{"formula": "Y2ScIrGa3SnGe", "sg": "Pm, No. 6", "xc": "DFT (PBEsol)", "volume [Å^3/atom]": 19.4}
{"formula": "Cd2STe", "sg": "I-42d, No. 122", "xc": "PET-OMat-S+D3(BJ) (machine-learned potential)", "volume [Å^3/atom]": 29.6}
{"formula": "Ir2Rh", "sg": "I41/amd", "xc": "PET-MAD-S 1.6 (machine-learned potential)", "volume [Å^3/atom]": 14.1}
{"formula": "CaC2", "sg": "P42/mnm", "xc": "DFT (r2SCAN)", "volume [Å^3/atom]": 17.3, "experiment": "CaC2 (P-1): volume = 16.32 Å³/atom (diffraction)"}
{"formula": "LaLuGa2O6", "sg": "R32, No. 155", "xc": "hybrid DFT (HSE06)", "volume [Å^3/atom]": 11.3}
{"formula": "CdHg2Zn2S5", "sg": "R3m, No. 160", "xc": "PET-OMat-S (machine-learned potential)", "volume [Å^3/atom]": 24.0}
{"formula": "Cu2AlGaO4", "sg": "Imm2, No. 44", "xc": "DFT (PBEsol)", "volume [Å^3/atom]": 10.4}
{"formula": "TiBi", "sg": "P213, No. 198", "xc": "hybrid DFT (HSE06)", "volume [Å^3/atom]": 21.1}
{"formula": "Ni9Ag2AuC3", "sg": "P-3m1, No. 164", "xc": "optPBE-vdW", "volume [Å^3/atom]": 11.5}
{"formula": "VNi3", "sg": "Pmmn", "xc": "MEAM (force field)", "volume [Å^3/atom]": 12.0, "experiment": "VNi3 (I4/mmm): volume = 11.31 Å³/atom (diffraction)"}
{"formula": "MgMnNi2N", "sg": "P4/mmm, No. 123", "xc": "DFT (PBEsol)", "volume [Å^3/atom]": 10.9}
{"formula": "A-type Ho2O3", "xc": "DFT (PBEsol)", "remark": "not the ground state", "volume [Å^3/atom]": 13.1, "experiment": "Ho2O3 (Ia-3): volume = 14.80 Å³/atom (diffraction)"}
{"formula": "Pt6NiZn2", "sg": "Fmmm, No. 69", "xc": "PET-OMat-S (machine-learned potential)", "volume [Å^3/atom]": 14.6}
{"formula": "Sr6Si2SO", "sg": "C2/m, No. 12", "xc": "MS1", "volume [Å^3/atom]": 30.1}
{"formula": "Cs3RbCd2Sn2Te8", "sg": "P222, No. 16", "xc": "PET-MAD-S 1.6+D3(BJ) (machine-learned potential)", "volume [Å^3/atom]": 38.0}
{"formula": "Y9Al3SO2", "sg": "P-3m1, No. 164", "xc": "SevenNet-0 (machine-learned potential)", "volume [Å^3/atom]": 23.4}
{"formula": "MgMn2O8", "sg": "P-3m1, No. 164", "xc": "r2SCAN+rVV10", "volume [Å^3/atom]": 13.0}
{"formula": "Mg8RhAu3", "sg": "C2/m, No. 12", "xc": "DFT (PBEsol)", "volume [Å^3/atom]": 17.9}
{"formula": "Pd5AgSn3", "sg": "P63/mcm", "xc": "DFT (r2SCAN)", "volume [Å^3/atom]": 17.1}
{"formula": "DyCuAs2", "sg": "P4/nmm", "xc": "DFT (r2SCAN)", "volume [Å^3/atom]": 18.7, "experiment": "volume = 18.57 Å³/atom (295 K, diffraction)"}
{"formula": "Ti4Mo3", "sg": "R-3m, No. 166", "xc": "DFT (PBEsol)", "volume [Å^3/atom]": 15.6}
{"formula": "TaNbW2Co12", "sg": "Fmm2, No. 42", "xc": "DFT (PBEsol)", "volume [Å^3/atom]": 11.4}
{"formula": "LaPbO2Cl", "sg": "P21/m, No. 11", "xc": "hybrid DFT (HSE06)", "volume [Å^3/atom]": 22.9}
{"formula": "Al3GaTeSeS2", "sg": "Pm, No. 6", "xc": "DFT (LDA)", "volume [Å^3/atom]": 25.0}